orthorhombic NiTiSi (010) [Pnma, No. 62] (film 3.7 angstroms in thickness) was studied in PW91, where its work function equals 4.2 eV. delta-TiN (001) (film 19.1 angstroms in thickness) was studied in DFT (PBE), where its work function equals 3.0 eV. Measurements on TiN (Fm-3m) find a work function of 3.75 eV. Within r2SCAN meta-GGA, the (010) surface of Ta2WMo2 [Fmmm] (6.8 Å film) is found to have a work function of 4.8 eV. A (001) thin film of AgAu4 (approx. thickness: 7 Å, orientation: {110} (parent cubic basis), substitution: Pt for outermost Au) was studied in DFT (PBEsol), where its work function equals 5.3 eV. Within RPBE, a 2D slab of SnHfSe2Te2 [P2/m, No. 10] (2 ML) is found to have a work function of 5.4 eV. L12 Zn3Ti (111) (film 13.4 angstroms in thickness) was studied in RPBE, where its work function equals 3.0 eV. A neutral tellurium-on-bismuth antisite (TeBi) in a sheet of BiSrTe2F (20-atom host supercell) was studied in HSE06 hybrid DFT (remark: doubtful: the k-mesh, or the interpolation on it, may be too coarse), where its work function equals 4.7 eV. B2 ScMg (110) (film 5.0 angstroms in thickness) was studied in DFT (PBEsol), where its work function equals 3.5 eV. α-Ti (0001) [P6_3/mmc, No. 194] (film 11.5 angstroms in thickness) was studied in PW91, where its work function equals 4.0 eV. In the lab, the (0001) surface of Ti (P63/mmc) shows a work function of 4.45 eV (hcp, (0001) face). A 2D slab of W2NbS6 [Cm, No. 8] (layer count 1) was studied in r2SCAN+D3(BJ), where its work function equals 5.9 eV. Within optB88-vdW, a sheet of HfNbS4 [P2/m] (2 layers) is found to have a work function of 5.6 eV. Within DFT (PBEsol), a 2D slab of SnHfTe4 is found to have a work function of 5.2 eV. Within SCAN, the (110) surface of galena (PbS) [Fm-3m] (6.4 Å film) is found to have a work function of 4.5 eV. In experiments on PbS (Fm-3m), the work function is 4.8 eV. The (100) surface of SrAg2Sn2 [I4/mmm] (6.9 Å film) was studied in DFT (PBE), where its work function equals 3.9 eV. A 2D slab of PtHfS2Te2 was studied in DFT (PBE) (remark: doubtful), where its work function equals 4.5 eV. Within DFT-LDA, CrB-type CaSi (100) (film 13.5 angstroms in thickness) is found to have a work function of 3.6 eV. A (100) film of MnO2 (about 9 Å thick, with Se for the outermost O) was studied in r2SCAN meta-GGA, where its work function equals 5.5 eV. Within r2SCAN meta-GGA, iodine at the sulfur position (IS) in a sheet of WSSe (substitution level 1/12) (remark: doubtful) is found to have a work function of 3.6 eV. Within DFT-LDA, a sheet of CoI2 [P-3m1] (4 layers) is found to have a work function of 4.8 eV. Within PW91, the (10-10) surface of Co2PtSi6 [P-3m1] (13.2 Å film) is found to have a work function of 4.8 eV. Within DFT (PBE), the (10-10) surface of TaN [P63/mmc] (5.1 Å film) is found to have a work function of 4.4 eV. In experiments on TaN (phase not stated), the work function is 4.3 eV (film, approximate, gate metal). Within DFT-LDA, Pd (111) [Fm-3m, No. 225] (film 17.9 angstroms in thickness) is found to have a work function of 5.7 eV. Experimentally, it has a work function of 5.55 eV ((111) face). Within DFT (PBEsol), NiCo2Fe (100) [I-4m2, No. 119] (film 7.0 angstroms in thickness) is found to have a work function of 4.8 eV. Within DFT (PBE), the (100) surface of PdAuSn8 [C222] (6.6 Å film) is found to have a work function of 3.9 eV.